Task: estimate the r2SCAN+U result for VAlGaO4 (Imma, #74).
Answer: largest local moment 2.13 μB, saturation magnetisation μ_0M_s 0.00 T and energy of the lowest non-ferromagnetic order relative to the ferromagnetic state -185.1 meV per magnetic atom

Q: What does HSE06 give for Zr5O2N4I4 (P-3m1, #164)?
A: The calculated lowest direct bandgap is 2.72 eV and the calculated SOC-corrected band gap is 1.04 eV.

Task: estimate the r2SCAN result for germanium nitride(001) surface (Cm, #8) (remark: may be polar).
Answer: surface energy γ 1.01 J m-2

Q: What does HSE06 give for MgTe (Pm-3n)?
A: The calculated lowest direct bandgap is 3.03 eV and the calculated SOC-corrected band gap is 2.91 eV.
Experimentally, MgTe (F-43m) has a band gap of 3.6 eV.